Computed values

| Crystal | Space group | System | Theory | Remark | Result | experiment |
|---|---|---|---|---|---|---|
| Fe6GaSn | P-6m2, No. 187 | ferromagnetic configuration | LDA | doubtful: it includes the strain energy of another functional's geometry | formation energy -0.02 eV per atom | - |
| Ge3Hf3N8 | P-6, No. 174 | - | GLLB-SC | - | hole mass (harmonic mean over directions) 1.690 m_e | - |
| Cd4S3Se | Pmm2, No. 25 | (001)-plane biaxial strain: +1.6%, cell clamped out of plane | WC | - | calculated band gap 0.62 eV | - |
| Sb3Al3P5As | Pmm2, No. 25 | - | r²SCAN | - | density of states within about 0.4 eV of the Fermi level 0.354 states/eV per atom | - |
| HfTi2NiSi4 | Pm | - | GGA-PBEsol | - | density of states within about 0.2 eV of the Fermi level 0.523 states/eV per atom | - |
| K2PdC2 | P-3m1 | +1.2% uniaxial strain along [0001] | GGA-PBE | - | energy relative to the unstrained cell 2.231 meV/atom; uniaxial stress, positive in tension 2.741 GPa | - |
| half-Heusler CePtBi | - | - | GGA-PBEsol | - | mean Fermi velocity 0.567 10⁵ m/s; largest spin moment on one atom 0.806 μB | - |
| Li2TaNbO6 | R3, No. 146 | +1% biaxial strain parallel to (0001) | CHGNet 0.3.0 (machine-learned potential) | - | energy relative to the unstrained cell 1.170 meV/atom; mean in-plane stress, positive in tension 1.637 GPa | - |
| CuZnAsBr | - | 2D slab | GGA-PBEsol | - | lattice constant a 3.834 Å; mean distance to the nearest neighbour 2.401 Å; height between the outermost atoms 3.785 Å | - |
| Al4TeSeS2 | P3m1 | - | rVV10 | - | lowest optical phonon at the zone centre (negative if imaginary) 22.63 cm⁻¹ | - |
| AgInAsI | R3m, No. 160 | -1.5% biaxial strain parallel to (11-20) | SevenNet-l3i5 (machine-learned potential) | - | volume 32.2 Å³ per atom | - |
| KF | Fm-3m | - | PW91 | - | volume 19.7 Å³ per atom | volume 19.11 Å³/atom (diffraction) |